{"formula": "body-centered cubic K", "xc": "r2SCAN0", "lattice constant a [Å]": 5.359, "observed": "a = 5.333 Å (bcc, 293 K)"}
{"formula": "Sr3Cr2O8", "sg": "R-3m", "xc": "HSEsol", "volume [Å³/atom]": 13.4, "observed": "volume 13.89 Å³/atom (diffraction)"}
{"formula": "InSb", "case": "on the r2SCAN+rVV10 structure", "xc": "DD-RSH-CAM", "calculated least direct gap [eV]": 0.40, "observed": "band gap 0.24 eV (zinc blende)"}
{"formula": "gamma-CsPbI3", "sg": "Pnma", "xc": "B3LYP", "lattice constant a [Å]": 9.234, "lattice constant b [Å]": 12.809, "lattice constant c [Å]": 8.910, "observed": "a = 10.45, b = 4.796, c = 17.76 Å (single crystal, 295 K, single-crystal X-ray diffraction, on the paper's own axes)"}
{"formula": "M'-YTaO4", "sg": "P2/c", "xc": "RPBE", "lattice constant a [Å]": 5.159, "lattice constant b [Å]": 5.742, "lattice constant c [Å]": 5.352, "cell angle β [degrees]": 95.34, "observed": "a = 5.11, c = 5.292 Å (XRD, on the paper's own axes)"}
{"formula": "BaV₂O₅(SeO₃)", "sg": "Pnma, no. 62", "xc": "HSE06", "volume [Å³/atom]": 14.5, "observed": "volume 14.02 Å³/atom (296 K, diffraction)"}
{"formula": "BaTm₂ZnO₅", "sg": "Pnma, no. 62", "xc": "r2SCAN", "static dielectric constant": 18.1, "observed": "static permittivity 16.1 (at 9.9 GHz)"}
{"formula": "Cu3Au-type HfRh₃", "xc": "PBE+D3", "lattice constant a [Å]": 3.908, "observed": "a = 3.916 Å (Cu3Au type)"}
{"formula": "orthorhombic PdS₂", "xc": "BEEF-vdW", "formation energy [eV/atom]": -0.25, "observed": "formation enthalpy -78.21 kJ/mol, or -0.2702 eV/atom (298 K, experimental value quoted from the compilation of Kubaschewski et al.)"}
{"formula": "Zn3As2", "sg": "P42/nmc", "xc": "PBE0", "volume [Å³/atom]": 20.7, "observed": "volume 20.33 Å³/atom (diffraction)"}
{"formula": "stibnite Sb₂S₃", "sg": "Pnma, no. 62", "case": "on the r2SCAN+rVV10 structure", "xc": "G0W0@PBE", "calculated band gap [eV]": 1.81, "observed": "band gap 1.7 eV (orthorhombic stibnite, single crystal, optical absorption)"}
{"formula": "ScCo2", "sg": "Fd-3m", "xc": "RPBE", "net magnetic moment [μB/atom]": 0.63}
{"formula": "chalcopyrite ZnSnP2", "sg": "I-42d", "xc": "PBE+D3", "isotropic shear modulus [GPa]": 40.0, "isotropic Young's modulus [GPa]": 101, "isotropic Poisson's ratio": 0.265, "elastic constant C11 [GPa]": 106, "elastic constant C12 [GPa]": 54.5, "elastic constant C13 [GPa]": 54.5}
{"formula": "NaAl11O17", "sg": "P63/mmc", "xc": "RPBE", "calculated least direct gap [eV]": 4.46, "observed": "band gap 6.0 eV (β-alumina)"}
{"formula": "Pt2Al3", "sg": "P-3m1", "xc": "AM05", "formation energy [eV/atom]": -0.96, "observed": "formation enthalpy -475 kJ/mol (quoted from the de Boer and Pretorius compilations)"}
{"formula": "SrBi2Nb2O9", "sg": "Cmc21", "xc": "PBEsol", "formation energy [eV/atom]": -2.36}